First-principles data

BEEF-vdW gives Sc2GaF9 [P-3m1] a theoretical direct band gap of 6.478 eV.

GW (G0W0 from r2SCAN) gives Cd2Zn2Se3Te [C2] (under biaxial strain of -1% in the (001) plane) a theoretical direct band gap of 1.764 eV.

DD-r2SCANH predicts that Li3CuCl4 [R3m] has a theoretical direct band gap of 5.436 eV.

HSE06+D3 gives Hf2Pt2S3Se5 [P3m1] (+2% [1-100] uniaxial strain, lateral dimensions fixed) a theoretical direct band gap of 1.599 eV, an elastic strain energy of 4.010 meV/atom and a tension-positive uniaxial stress of 2.904 GPa.

GW (G0W0 from PBE) gives C22H8S6 [P-1] (at p = 1 GPa) a theoretical direct band gap of 1.998 eV.

DD-RSH-CAM predicts that Cs2HfF4I2 [I4/mmm] has a theoretical direct band gap of 7.573 eV.

B1WC gives Sr3Y2MoO9 [P-3m1] (with the lattice vectors of Ba3Y2MoO9) a theoretical direct band gap of 3.275 eV.

r2SCAN predicts that Cd7MgSeTe7 [R3m] has a theoretical direct band gap of 0.978 eV.

DD-RSH-CAM predicts that Ni3ZnO7 [R-3] (under biaxial strain of -1% in the (0001) plane) has a theoretical direct band gap of 3.225 eV.

LDA predicts that BaSrGa4O8 [P1] has a theoretical direct band gap of 3.024 eV.

r2SCAN gives In3GaP3Sb [Cm] (+3% uniaxial strain along [010], other dimensions held) (remark: doubtful: the gap is so narrow that the bands may be crossed or inverted) a theoretical direct band gap of 0.034 eV.

PBEsol predicts that ZnGa2S2TeSe [P1] (+0.8% axial strain in the [001] direction) has a theoretical direct band gap of 1.451 eV.

DD-RSH-CAM gives NbS2H [R3m] a theoretical direct band gap of 2.786 eV.

B1WC predicts that Sr2LaInTe4 [P2/m] has a theoretical direct band gap of 1.338 eV.

Experimentally, unstrained SrAl2O4 (P21) has a band gap of 6.5 eV. revM11 gives monoclinic SrAl2O4 (under biaxial strain of -0.5% in the (010) plane) a theoretical direct band gap of 11.56 eV and a median of the energy distribution of optical transitions of 19.29 eV.

LC-ωPBE gives NaLiHgTe2 [I-4m2] a theoretical direct band gap of 5.354 eV.

HSE06+D3(BJ) predicts that TiSe3 [Cmcm] (+2.4% biaxial strain in the (010) plane) has a theoretical direct band gap of 0.720 eV.

Measurements on Cd0.25Zn0.75S (alloy, P63mc) find a band gap of 3.2 eV (film, optical absorption). DD-RSH-CAM predicts that CdZn3S4 [I-42m] has a theoretical direct band gap of 3.511 eV.

r2SCAN gives CuRhSnSe4 [Imma] a theoretical direct band gap of 0.459 eV.

optB88-vdW predicts that Cs2CdSnTeSe3 [Cm] has a theoretical direct band gap of 1.572 eV.

r2SCANh predicts that SrGeF6 [R-3m] has a theoretical direct band gap of 7.835 eV.

WC predicts that Cs2ZnGeSe4 [P4/nbm] has a theoretical direct band gap of 1.534 eV.

ωB97X gives SbB3N4 [Cm] (with the lattice vectors of AlB3N4) a theoretical direct band gap of 6.002 eV.

PBEsol predicts that KMgBiF6 [P312] (at p = 3 GPa) has a theoretical direct band gap of 4.510 eV.

HSE06 gives UCd2O5 [C2/c] (under biaxial strain of +1% in the (001) plane) a theoretical direct band gap of 3.883 eV and a hole effective mass (harmonic mean over directions) of 2.238 mₑ.

SCAN+rVV10 predicts that In6AlAs6P [R3m] (under biaxial strain of -3% in the (0001) plane) has a theoretical direct band gap of 0.206 eV.

HSE06 predicts that PbZrO3 [P21/m] (+2.4% axial strain in the [010] direction) has a theoretical direct band gap of 4.253 eV, an elastic strain energy of 3.231 meV/atom and a tension-positive uniaxial stress of 2.997 GPa.

HSE06 predicts that LuI3O9 [P21/c] has a theoretical direct band gap of 5.427 eV.

GW (G0W0 from PBE) gives ZrPtS4 [P2/m] (under biaxial strain of +2% in the (100) plane) a theoretical direct band gap of 1.659 eV.

GW (G0W0 from r2SCAN) predicts that MgBi2Te4 [R-3m] has a theoretical direct band gap of 1.235 eV.

PBEsol predicts that Zn3STe2 [P3m1] (+0.5% axial strain in the [1-100] direction) has a theoretical direct band gap of 0.242 eV.

AM05 gives In2Al2As3Sb [Fmm2] a theoretical direct band gap of 0.487 eV.